Computed values

PBE run on orthorhombic ordered Al0.5Ga0.5P (space group Ima2) finished: volume per atom = 21 Å³ per atom
PBEsol run on tetragonal In4Te (space group P-42_1c) finished: volume per atom = 27 Å³ per atom
MACE-MPA-0 (machine-learned potential) run on MgZnO2 (space group I-42d), -1% biaxial strain in the (100) plane finished: volume per atom = 12 Å³ per atom
CHGNet 0.3.0 (machine-learned potential) run on hexagonal GaP, +1.6% uniaxial strain along [11-20] finished: volume per atom = 21 Å³ per atom [experimental value: unstrained GaP (F-43m): volume 20.24 Å³/atom (diffraction)]
PBE run on rhombohedral MnCdTe2 (space group R3m) (remark: not the ground state) finished: volume per atom = 34 Å³ per atom
SevenNet-l3i5 (machine-learned potential) run on monoclinic Ti2ThO6 (space group C2/m) finished: volume per atom = 13 Å³ per atom [experimental value: volume 12.84 Å³/atom (diffraction)]
r2SCAN run on PbSnSSe (space group R3m), at 1 GPa finished: volume per atom = 26 Å³ per atom
BLYP run on NiAs-type CrTe, -3% biaxial strain in the (0001) plane finished: volume per atom = 25 Å³ per atom [experimental value: unstrained CrTe (P63/mmc): volume 21.31 Å³/atom (diffraction)]
SevenNet-0+D3(BJ) (machine-learned potential) run on rhombohedral HgPbTe2 (space group R3m) (remark: doubtful: it relaxed to a cell whose proportions differ from the given one's by over 8%) finished: volume per atom = 38 Å³ per atom
PBE run on cubic perovskite MgCsF3, -3% uniaxial strain along [111] finished: volume per atom = 15 Å³ per atom
PBEsol run on cubic ordered V3Ge0.5Si0.5 (space group Pm-3) finished: volume per atom = 13 Å³ per atom
LDA run on Co (space group Im-3m) finished: volume per atom = 10 Å³ per atom [experimental value: Co (Fm-3m): volume 11.13 Å³/atom (291 K, diffraction)]
LDA run on Zn2SSe (space group P-4m2), -1.2% uniaxial strain along [001] finished: volume per atom = 20 Å³ per atom
PET-OMAD-S+D3(BJ) (machine-learned potential) run on orthorhombic Ti2PbBaO6 (space group Amm2) finished: volume per atom = 12 Å³ per atom
EAM (force field) run on face-centered cubic Pd, at 2.5 GPa finished: volume per atom = 15 Å³ per atom [experimental value: Pd (Fm-3m) at ambient pressure: volume 14.71 Å³/atom (diffraction)]
PBE+D3(BJ) run on monoclinic Hg3K2Ge2Te8 (space group C2) finished: volume per atom = 35 Å³ per atom
PET-OMat-S (machine-learned potential) run on Pb (space group Im-3m) finished: volume per atom = 32 Å³ per atom [experimental value: Pb (Fm-3m): volume 30.33 Å³/atom (diffraction)]
PBE run on Ge3Hf3N8 (space group P-6), -3% biaxial strain in the (0001) plane finished: volume per atom = 14 Å³ per atom
PBEsol+D3(BJ) run on trigonal Zn2HgCdS4 (space group P3m1), +1% biaxial strain in the (0001) plane finished: volume per atom = 22 Å³ per atom
MACE-MPA-0 (machine-learned potential) run on orthorhombic Al4Pt (space group Ccce) finished: volume per atom = 18 Å³ per atom
PBE run on PbZrNSb (space group P3m1) finished: volume per atom = 24 Å³ per atom
PBEsol run on monoclinic InScAl2N4 (space group P2/m), +0.8% uniaxial strain along [001] finished: volume per atom = 10 Å³ per atom
PBE run on rhombohedral NiCoMn2Sb2 (space group R3m), +1.6% biaxial strain in the (11-20) plane finished: volume per atom = 17 Å³ per atom
PBEsol run on orthorhombic ordered Si0.5Ge0.5 (space group Pmm2) finished: volume per atom = 21 Å³ per atom